First-principles data

SevenNet-l3i5 (machine-learned potential) run on NiSb2 [Pnnm] finished: volume = 21.5 Å³/atom [measured: volume 19.00 Å³/atom (diffraction)]
DFT-PBE run on Pb4Sn2S4TeSe [Amm2] finished: volume = 29.6 Å³/atom